Simulation summary

Experiment gives BaSnO3 (Pm-3m) a volume of 13.87 Å³/atom (diffraction). We ran rigid-ion Morse (force field) on rhombohedral BaSnO3 (barium stannate) (R-3m, rhombohedral) and found that its V/N is 15.6 Å3/atom. We ran PET-OMat-S (machine-learned potential) on tetragonal MnLi2SiTe4 (I-42m, tetragonal) and found that its V/N is 30.0 Å3/atom. Experimentally, C16H12N2O8PtS4 (P-1) at ambient pressure has a volume of 11.49 Å³/atom (173 K, diffraction). When triclinic C16H12N2O8PtS4 (P-1, triclinic) (at p = 6 GPa) is calculated with r2SCAN+rVV10, the V/N is 9.2 Å3/atom. We ran GGA-PBEsol on Cu2MgCl4 (Fmm2) and found that its V/N is 21.5 Å3/atom. When trigonal Pb4Zn2Se5Te (P-3m1, trigonal) is calculated with PET-OMat-S (machine-learned potential), the V/N is 27.1 Å3/atom. We ran rVV10 on monoclinic C2H6N4Se2 (P2_1/c, monoclinic) (+0.5% equibiaxial strain in (001)) (remark: doubtful: the cell may not be fully relaxed) and found that its V/N is 11.4 Å3/atom. In the lab, BaSn2 (P-3m1) shows a volume of 34.65 Å³/atom (293 K, diffraction). We ran GGA-PBEsol on BaSn2 (Pnma) and found that its V/N is 34.2 Å3/atom. We ran GGA-PBEsol on orthorhombic IrB (iridium monoboride) (Cmcm, orthorhombic) (+1.5% equibiaxial strain in (010)) and found that its V/N is 11.4 Å3/atom. We ran MACE-MPA-0 (machine-learned potential) on orthorhombic Fe4Pt3Mn (Pmmm, orthorhombic) and found that its V/N is 13.7 Å3/atom. We ran r2SCANh on RbLiHfF6 (P312) and found that its V/N is 16.8 Å3/atom. When rhombohedral Cd6S5Te (R3, rhombohedral) is calculated with GGA-PBEsol, the V/N is 26.2 Å3/atom. Measurements on C (Fd-3m) find a volume of 5.67 Å³/atom (diffraction). We ran LCBOP (force field) on orthorhombic C (carbon) (Cmcm, orthorhombic) and found that its V/N is 6.2 Å3/atom.